Computed values

Compound  Symmetry  Case  Functional  Remark  Result  experiment
Si4TaTi  P2_1/m, no. 11  67% unlike-species pairs, P21/m ordering  r²SCAN  -  N(E) within ~0.4 eV of E_F 0.374 states/eV per atom  -
Rb2Te  P6_3/mmc, no. 194  -  vdW-DF-cx  -  direction-averaged hole mass m_h (harmonic mean) 0.450 mₑ  -
GeSi9  R3m, no. 160  biaxial ε_∥ = -1.5%, (0001) plane  SevenNet-0 (machine-learned potential)  -  total energy per atom referenced to zero strain 5.375 meV atom⁻¹; ⟨σ_∥⟩ (tension positive) -2.783 GPa  -
beta-N2SZr2  -  [1-100], [11-20] shear strain component = +1.5%  r²SCAN  -  calculated E_gap 0.90 eV  N2SZr2 (P63/mmc): optical gap = 2.9 eV (film, nanostructure, 99 nm, ellipsometry)
NiPt2Si2V  Pmc2_1, no. 26  -  GGA-PBE  -  net magnetic moment μ 0.30 μB/atom  -
CO6Sn2  C2, no. 5  -  DFT-LDA  -  Hill shear modulus 18.74 GPa; VRH Young's modulus 50.31 GPa; Poisson's ratio ν_H in the Hill approximation 0.342; isotropic aggregate V_P 3.798 km s⁻¹; polycrystalline transverse sound velocity 1.860 km s⁻¹  -
rhombohedral KNbO3  R3m  +2% biaxial strain in the (0001) plane  SCAN  -  total energy per atom referenced to zero strain 8.409 meV atom⁻¹; ⟨σ_∥⟩ (tension positive) 5.288 GPa  -
YSc5In2N8  R3m  +3% uniaxial strain along [11-20]  SevenNet-l3i5+D3(BJ) (machine-learned potential)  -  atomic volume 12.2 Å³/atom  -
AlGa3In2N6  Cm, no. 8  -  MACE-MPA-0+D3(BJ) (machine-learned potential)  -  Θ_D (elastic) 524.5 K  -
AlB4CdIr4  C2/m, no. 12  -  GGA-PBEsol  -  mean distance between the cadmium site and the 8 closest atoms 2.764 Å  -
AlN2Sc  P4/mmm, no. 123  -  r2SCANh  -  calculated minimum direct energy gap 1.807 eV  -
hexagonal BN  -  +1% [0001] uniaxial strain  GLLB-SC  doubtful  direction-averaged hole mass m_h (harmonic mean) 1.260 mₑ  -